## tetragonal Bi₂CsLaO₇ (space group P4/mmm)
PBE results
remark: doubtful
mean density of states in a window of roughly ±0.4 eV centred on E_F: 0.140 states/eV per atom

## hexagonal NbS₄Se₄W₃ (space group P6̄m2)
PBE results
remark: doubtful
mean density of states in a window of roughly ±0.4 eV centred on E_F: 0.227 states/eV per atom

## tetragonal KCoF₃ (potassium cobalt fluoride) (space group P4/mmm)
AM05 results
mean density of states in a window of roughly ±0.4 eV centred on E_F: 0.711 states/eV per atom
max. atomic spin moment m_s: 2.622 μ_B
lab value: ordered moment = 3.33 μB (powder, for Co, neutron diffraction)

## HfZr2N3 (space group Cmcm)
LAK results
mean density of states in a window of roughly ±0.4 eV centred on E_F: 0.299 states/eV per atom

## C36 Co₂Nb
r2SCAN results
mean density of states in a window of roughly ±0.4 eV centred on E_F: 1.418 states/eV per atom

## orthorhombic Ag₃CuIn₈ (space group C222)
PBE results
remark: doubtful
mean density of states in a window of roughly ±0.4 eV centred on E_F: 0.342 states/eV per atom

## rhombohedral MoN₃W₂ (space group R32), R32 atomic arrangement with 67% mixed pairs
r2SCAN results
mean density of states in a window of roughly ±0.4 eV centred on E_F: 0.512 states/eV per atom

## hexagonal CuSn₃Zr₅ (space group P6₃/mcm), -3% strain along the [112̄0] axis, no transverse cell relaxation
PBEsol results
mean density of states in a window of roughly ±0.4 eV centred on E_F: 0.733 states/eV per atom
energy difference ΔE with respect to the unstrained lattice: 15.51 meV per atom
uniaxial stress σ (positive in tension): -7.919 GPa

## tetragonal Fe₂Ni₉Pt (space group P4/mmm), biaxially strained by +3% in the (100) plane
PBEsol results
mean density of states in a window of roughly ±0.4 eV centred on E_F: 1.108 states/eV per atom
spin polarization near the Fermi level: -51.80 %
max. atomic spin moment m_s: 2.834 μ_B
energy difference ΔE with respect to the unstrained lattice: 14.73 meV per atom
average in-plane normal stress (+ tensile, − compressive): 6.699 GPa

## TaRuN2 (space group P-6), at 6 GPa
LDA results
mean density of states in a window of roughly ±0.4 eV centred on E_F: 0.640 states/eV per atom

## cubic Sb (antimony) (space group Pm3̄m)
PBEsol results
remark: doubtful
mean density of states in a window of roughly ±0.4 eV centred on E_F: 0.494 states/eV per atom

## tetragonal Ga₂LiPd (space group P4/mmm), P4/mmm atomic arrangement with 33% mixed pairs
LDA results
mean density of states in a window of roughly ±0.4 eV centred on E_F: 0.287 states/eV per atom

## rhombohedral Al₁₀MoNb (space group R3̄)
WC results
mean density of states in a window of roughly ±0.4 eV centred on E_F: 0.222 states/eV per atom

## Ni3Ti-type HfPt₃
PBEsol results
mean density of states in a window of roughly ±0.4 eV centred on E_F: 0.213 states/eV per atom

## trigonal BrNTa (space group P3̄m1)
PBE results
mean density of states in a window of roughly ±0.4 eV centred on E_F: 0.519 states/eV per atom

## E-phase NiSiTi, uniaxial strain ∥ [010]: -1.5%
BLYP results
mean density of states in a window of roughly ±0.4 eV centred on E_F: 0.544 states/eV per atom

## trigonal C₂GePb₃ (space group P3m1), external pressure of 6 GPa
PBE results
mean density of states in a window of roughly ±0.4 eV centred on E_F: 0.225 states/eV per atom

## orthorhombic NbSe₈W₃ (space group Imm2), biaxially strained by +2% in the (010) plane
PBE+D3(BJ) results
remark: doubtful
mean density of states in a window of roughly ±0.4 eV centred on E_F: 0.258 states/eV per atom

## orthorhombic MoSi₈TiZr₂ (space group Amm2), at the lattice parameters of HfZr₂TiSi₈
PBEsol results
mean density of states in a window of roughly ±0.4 eV centred on E_F: 0.469 states/eV per atom

## monoclinic C₇Ta₅Zr₂ (space group C2/m), uniaxial strain ∥ [001]: +1.6%
r2SCAN results
mean density of states in a window of roughly ±0.4 eV centred on E_F: 0.285 states/eV per atom

## trigonal AlB₅N₃P₃ (space group P3m1)
rev-vdW-DF2 results
remark: doubtful: the k-mesh, or the interpolation on it, may be too coarse
mean density of states in a window of roughly ±0.4 eV centred on E_F: 0.106 states/eV per atom

## GeSi9C4 (space group Cm), +1% biaxial strain in the (100) plane
r2SCAN results
mean density of states in a window of roughly ±0.4 eV centred on E_F: 0.071 states/eV per atom
energy difference ΔE with respect to the unstrained lattice: 2.700 meV per atom
average in-plane normal stress (+ tensile, − compressive): 3.111 GPa

## trigonal S₂Se₈Ti₃V₂ (space group P3m1)
PBE+D3(BJ) results
mean density of states in a window of roughly ±0.4 eV centred on E_F: 0.463 states/eV per atom
spin polarization near the Fermi level: 23.11 %
max. atomic spin moment m_s: 1.005 μ_B

## tetragonal HfSi₃V₄ (space group I4/mcm)
rev-vdW-DF2 results
mean density of states in a window of roughly ±0.4 eV centred on E_F: 0.831 states/eV per atom

## tetragonal AgAl₂Co (space group P4/mmm), spins antiparallel between neighbouring (110) planes
LDA results
mean density of states in a window of roughly ±0.4 eV centred on E_F: 0.470 states/eV per atom
max. atomic spin moment m_s: 0.000 μ_B
energy difference ΔE relative to the calculation started from ferromagnetic (FM) order: 4.43 meV per Co atom

## orthorhombic NbO₈TiV₂ (space group Pmmm), uniaxial strain ∥ [100]: +0.8%
PBE results
mean density of states in a window of roughly ±0.4 eV centred on E_F: 0.497 states/eV per atom
spin polarization near the Fermi level: 79.75 %
max. atomic spin moment m_s: 1.328 μ_B
energy difference ΔE with respect to the unstrained lattice: 0.702 meV per atom
uniaxial stress σ (positive in tension): 2.394 GPa

## Nb3SnS8 (space group R3m)
GFN1-xTB (tight binding) results
remark: doubtful: it relaxed to a cell whose proportions differ from the given one's by over 8%
mean density of states in a window of roughly ±0.4 eV centred on E_F: 0.809 states/eV per atom
elastic tensor component C11: 109.5 GPa
elastic tensor component C12: 53.11 GPa
elastic tensor component C13: 32.60 GPa
elastic tensor component C33: 121.7 GPa
elastic tensor component C44: -19.51 GPa

## monoclinic CrOPdSe (space group Pm), +3% strain along the [100] axis, no transverse cell relaxation
PBEsol results
mean density of states in a window of roughly ±0.4 eV centred on E_F: 0.601 states/eV per atom
max. atomic spin moment m_s: 2.714 μ_B

## orthorhombic CN₂Ta₃ (space group Pmm2)
PW91 results
mean density of states in a window of roughly ±0.4 eV centred on E_F: 0.233 states/eV per atom

## monoclinic F₃Nb₂O₂ (space group C2/c)
r2SCAN results
remark: doubtful
mean density of states in a window of roughly ±0.4 eV centred on E_F: 0.380 states/eV per atom

## hexagonal AlTaO₄ (aluminum tantalate) (space group P6̄m2)
PBE+D3(BJ) results
remark: doubtful
mean density of states in a window of roughly ±0.4 eV centred on E_F: 0.681 states/eV per atom

## hexagonal ReS₈Ti₃ (space group P6̄m2)
PBE+D3(BJ) results
remark: doubtful
mean density of states in a window of roughly ±0.4 eV centred on E_F: 0.413 states/eV per atom
spin polarization near the Fermi level: 2.90 %